WC gives Ca3SrTaNbO9 (P3m1) (remark: doubtful: it includes the strain energy of another functional's geometry) a formation energy of -2.89 eV/atom.

r2SCAN predicts that OII-hafnium oxide (+2.4% biaxial strain in (001), no Poisson relaxation) has an average nearest-neighbour interatomic distance of 2.136 Å, a shortest bond length from Hf to its first coordination sphere of 2.125 Å and a longest Hf bond length in the first coordination shell of 2.642 Å.

PBEsol predicts that trigonal LiHgBiF₆ (lithium mercury bismuth fluoride) (P3) has an elastic stiffness constant C13 of 58.21 GPa, an elastic stiffness constant C33 of 125.4 GPa, an elastic stiffness constant C44 of 34.97 GPa, a Poisson's ratio (Voigt–Reuss–Hill average) of 0.331, a polycrystalline P-wave velocity of 3.666 km s⁻¹ and an isotropic aggregate VS of 1.842 km s⁻¹.

rigid-ion Morse (force field) predicts that cubic tribarium silicate (Ba₃SiO₅) (P-43m) has a polycrystalline P-wave velocity of 4.439 km s⁻¹, an isotropic aggregate VS of 2.429 km s⁻¹ and an elastic-constant Debye temperature TD of 302.4 K.

r2SCAN gives rhombohedral RbYIn₂F₆ (rubidium yttrium indium fluoride) (R3) (under 1.5 GPa pressure) an average volume per atom of 19.4 Å^3/atom.

DD-r2SCANH+SOC predicts that chalcopyrite ZnSnP2 (I-42d) (+0.8% biaxial strain in the (100) plane) has a calculated direct band gap of 1.601 eV. Measurements on unstrained ZnSnP2 (chalcopyrite, I-42d) find a band gap of 1.66 eV (at Γ).

rev-vdW-DF2 gives rhombohedral Nb₂Zr₂C₃ (niobium zirconium carbide) (R3m) a density of electronic states g(E) within roughly 0.2 eV on either side of the Fermi level of 0.469 states/eV per atom.

r2SCAN predicts that orthorhombic BCa₂Co₂Si (Immm) (biaxially strained by -3% in the (100) plane) has an average volume per atom of 17.1 Å^3/atom.

RPA@r2SCAN gives cubic Mg-Rh-Ni-In compound MgRhNiIn (F-43m) a formation energy of -0.38 eV/atom.

PBEsol predicts that monoclinic Ta₃Al₂Si₄ (tantalum aluminum silicide) (C2) (at the lattice parameters of Mo₃Al₂Si₄) has a density of electronic states g(E) within roughly 0.2 eV on either side of the Fermi level of 0.172 states/eV per atom.

r2SCAN predicts that cubic Hf-Ru-Cu compound Hf₂RuCu (Fm-3m) (-0.8% strain applied along the [110] axis) has a lowest q = 0 optical phonon frequency ν_opt (minus sign if imaginary) of 117.4 1/cm.

PBEsol gives monoclinic Ta-Au compound TaAu (P2₁/m) (at the lattice parameters of VAu) (remark: without LO-TO splitting) a highest Γ-point phonon frequency of 236 1/cm.

LDA (VWN) gives tetragonal Zn₂SnSe₄ (zinc tin selenide) (I-4) (under 6 GPa pressure) a calculated direct band gap of 0.769 eV.

PBEsol gives tetragonal AgInCl₄ (silver indium chloride) (I-4) (under 3 GPa pressure) (remark: without LO-TO splitting) a highest Γ-point phonon frequency of 321 1/cm.

LDA predicts that SiSe2 (P3221) (remark: without LO-TO splitting) has a highest Γ-point phonon frequency of 433 1/cm. As measured, SiSe2 (bulk chain structure of edge-sharing tetrahedra, Ibam) has a highest zone-centre phonon of 515 cm⁻¹ (Raman).

MACE-MPA-0+D3(BJ) (machine-learned potential) predicts that rhombohedral Ba₃Lu₄O₉ (barium lutetium oxide) (R32) has a lowest q = 0 optical phonon frequency ν_opt (minus sign if imaginary) of 21.51 1/cm.